Computed values

crystal & symmetry & system & functional & remark & result & measured \\
\hline
Pb5Hf4ZrO15 & Cmm2, #35 & - & DFT-PBE & - & hole eff. mass (directional harmonic avg.) 0.621 mₑ & - \\
CdMgSSe & P3m1, #156 & +0.5% uniaxial strain along [1-100] & DFT (LDA) & - & hole eff. mass (directional harmonic avg.) 0.391 mₑ; total energy per atom referenced to zero strain 0.086 meV/atom; stress along the uniaxial loading direction (positive for tension) 0.226 GPa & - \\
W2Mo2Se7Te & P3m1, #156 & - & r2SCAN+rVV10 & - & hole eff. mass (directional harmonic avg.) 1.426 mₑ & - \\
YScAl2O6 & P21/c, #14 & at 7.5 GPa & DFT-PBEsol & - & hole eff. mass (directional harmonic avg.) 1.118 mₑ & - \\
Sr3HfZrO7 & I4mm & on the lattice of Sr3HfTiO7 & DFT-PBEsol & - & hole eff. mass (directional harmonic avg.) 1.305 mₑ & - \\
cinnabar-type HgSe & - & - & DFT (LDA) & - & hole eff. mass (directional harmonic avg.) 0.782 mₑ & HgSe (zinc blende, F-43m): hole mass = 0.78 m_e (single value) \\
Al4PAs3 & Amm2, #38 & - & LDA+SOC & - & hole eff. mass (directional harmonic avg.) 0.241 mₑ & - \\
Zn2SO4 & P2/c, #13 & -1.5% biaxial strain in the (001) plane & DFT (LDA) & - & hole eff. mass (directional harmonic avg.) 0.623 mₑ; total energy per atom referenced to zero strain 1.700 meV/atom; avg. in-plane stress (+ = tension) -1.346 GPa & - \\
AuCuHgI4 & P222, #16 & - & optB88-vdW+U & - & hole eff. mass (directional harmonic avg.) 0.360 mₑ & - \\
chlorargyrite (AgCl) & - & - & DFT-PBE & - & hole eff. mass (directional harmonic avg.) 0.703 mₑ & - \\
Y2ScAlO6 & P4/mmm, #123 & - & DFT-PBEsol & - & hole eff. mass (directional harmonic avg.) 0.816 mₑ; Voigt–Reuss–Hill shear modulus 112.5 GPa; Hill-averaged Young's modulus 282.3 GPa; C11 342.8 GPa; C12 147.9 GPa & - \\
Ga2Ge4O11 & P-1, #2 & - & r2SCAN+D3(BJ) & doubtful & hole eff. mass (directional harmonic avg.) 4.166 mₑ & - \\
Ge3SiO8 & C2/m, #12 & +1.5% uniaxial strain along [100] & DFT-PBEsol & - & hole eff. mass (directional harmonic avg.) 1.329 mₑ; total energy per atom referenced to zero strain 1.282 meV/atom; stress along the uniaxial loading direction (positive for tension) 3.102 GPa & - \\
ScBi2AlO6 & R3, #146 & - & BLYP & doubtful & hole eff. mass (directional harmonic avg.) 1.937 mₑ & - \\
Cd5STe4 & R3m & +1.6% uniaxial strain along [11-20] & DFT-PBEsol & doubtful: the gap is so narrow that the bands may be inverted & hole eff. mass (directional harmonic avg.) 0.112 mₑ & - \\
1T-SnSe2 & P-3m1 & - & TASK & - & hole eff. mass (directional harmonic avg.) 0.941 mₑ & - \\
GaAlO3 & R3c & at 10 GPa & DFT-PBEsol & - & hole eff. mass (directional harmonic avg.) 1.476 mₑ & - \\
TaVO5 & P21/m, #11 & +1.5% biaxial strain in the (010) plane & DFT-r2SCAN & - & hole eff. mass (directional harmonic avg.) 2.564 mₑ; total energy per atom referenced to zero strain 4.360 meV/atom; avg. in-plane stress (+ = tension) 3.700 GPa & - \\
ZrSi5N8 & Pm, #6 & - & rev-vdW-DF2 & - & hole eff. mass (directional harmonic avg.) 1.165 mₑ & - \\
Li2TaNbO6 & R-3, #148 & at 6 GPa & DFT-PBE & - & hole eff. mass (directional harmonic avg.) 1.616 mₑ & - \\
Y3Sc2InN6 & Cm, #8 & -2.25% biaxial strain in the (010) plane & DFT (LDA) & - & hole eff. mass (directional harmonic avg.) 0.549 mₑ & - \\
CuMnO2 & P-1, #2 & - & DFT-r2SCAN & - & hole eff. mass (directional harmonic avg.) 2.051 mₑ; largest local spin magnetic moment μ_spin 3.699 μB & ordered moment = 3.05 μB (triclinic, magnetically ordered, powder, for Mn, earlier neutron diffraction) \\
TiO2 & Fd-3m, #227 & -2.25% biaxial strain in the (110) plane & DFT-PBEsol & doubtful & hole eff. mass (directional harmonic avg.) 1.272 mₑ & unstrained TiO2 (anatase, I41/amd): hole mass = 0.8 m_e \\
cubic LaAlO3 & Pm-3m & +1.6% biaxial strain in the (001) plane & DFT (LDA) & doubtful & hole eff. mass (directional harmonic avg.) 0.893 mₑ & - \\
ZnSn3O4 & P4mm, #99 & at 4.5 GPa & r2SCAN+rVV10 & - & hole eff. mass (directional harmonic avg.) 1.000 mₑ & - \\
YLuO3 & R32, #155 & - & DFT-PBE & doubtful & hole eff. mass (directional harmonic avg.) 1.974 mₑ & - \\
arsenopyrite (FeAsS) & - & +1% biaxial strain in the (100) plane & DFT-PBEsol & doubtful & hole eff. mass (directional harmonic avg.) 1.663 mₑ & - \\
ZrTi2S6 & P-3m1, #164 & - & DFT-r2SCAN & - & hole eff. mass (directional harmonic avg.) 0.562 mₑ & - \\
orthorhombic MgGeN2 & Pna21, #33 & -2.25% biaxial strain in the (001) plane, other dimensions held & DFT-PBE & - & hole eff. mass (directional harmonic avg.) 0.657 mₑ; total energy per atom referenced to zero strain 15.35 meV/atom; avg. in-plane stress (+ = tension) -9.286 GPa & - \\
Ge4SSe3 & Pm, #6 & -1% uniaxial strain along [001] & GLLB-SC & doubtful & hole eff. mass (directional harmonic avg.) 0.492 mₑ & - \\
CuAu-ordered GaAlAs2 & P-4m2, #115 & +1.5% uniaxial strain along [100] & PBE+D3(BJ) & - & hole eff. mass (directional harmonic avg.) 0.178 mₑ & - \\
BeZn3S4 & P3m1 & - & DFT-PBEsol & - & hole eff. mass (directional harmonic avg.) 0.475 mₑ; Voigt–Reuss–Hill shear modulus 37.59 GPa; Hill-averaged Young's modulus 97.79 GPa; C11 130.9 GPa; C12 58.79 GPa & - \\